Calculated properties

| Compound | Symmetry | Case | Functional | Remark | Result | lab value |
|---|---|---|---|---|---|---|
| IrAs3 | Im-3 | - | revPBE+D3 | - | ΔE_f -0.39 eV atom⁻¹ | - |
| CsCl-type TmCd | Pm-3m | - | PBE+D3 | - | volume per atom 24.2 Å3/atom | volume 24.21 Å³/atom (diffraction) |
| orthorhombic LuFeO3 | - | - | revPBE+D3 | - | volume per atom 11.0 Å3/atom | volume 10.94 Å³/atom (diffraction) |
| LaNi12B6 | Cmc2_1 | - | HSEsol | - | spin magnetic moment μ_S on the nickel atom 0.16 Bohr magnetons | - |
| tetragonal SrMoO4 | - | - | HSE06+D3 | - | highest Γ-point phonon frequency including LO-TO splitting 952 cm^-1 | - |
| YAG (Y3Al5O12) | - | - | r2SCAN+D3 | - | bulk modulus K 191 GPa | bulk modulus 186 GPa (garnet) |
| Ti5Ge3 | P63/mcm | - | DFT-LDA | - | lattice parameter along the a axis 7.431 Å; length of lattice vector c 5.091 Å | a = 7.556, c = 5.223 Å (polycrystal, powder XRD) |
| perovskite KCuF3 | I4/mcm | - | PBE+D3 | - | highest Γ-point phonon frequency including LO-TO splitting 477 cm^-1 | - |
| Cd4As2Br3 | Pa-3 | - | BLYP | - | ΔE_f -0.57 eV atom⁻¹ | - |
| columbite-(Mn) (MnNb2O6) | - | - | RPBE | - | static dielectric constant ε_0 31.7 | static permittivity 22.4 (ceramic, microwave frequency) |
| K2EuGeSe5 | P2_1/c | - | vdW-DF2 | it relaxed far from the starting structure | lattice parameter along the a axis 12.220 Å; cell parameter along the b axis 10.293 Å; length of lattice vector c 9.102 Å; β angle 89.39 ° | - |
| rock-salt LaTe | Fm-3m | - | DFT (PBEsol) | - | ΔE_f -1.60 eV atom⁻¹ | formation enthalpy -279.2 kJ/mol (298 K, Knudsen effusion mass spectrometry) |
| CsCl-type ScPd | - | - | PBE0 | - | ΔE_f -1.00 eV atom⁻¹ | formation enthalpy -0.926 eV/atom |
| V5Si3 | I4/mcm | - | vdW-DF3-opt2 | - | net magnetic moment μ 0.00 μ_B/atom | - |
| ZnB12O14(OH)10 | P2_1/c | r2SCAN+rVV10 optimized structure | r2SCANh | - | calculated smallest direct gap 7.52 eV | - |
| NaCl-type RbBr | - | - | vdW-DF3-opt2 | without LO-TO splitting | highest Γ-point phonon frequency 94 cm^-1 | RbBr (Fm-3m): highest zone-centre phonon 88 cm⁻¹ (film, far-infrared transmission) |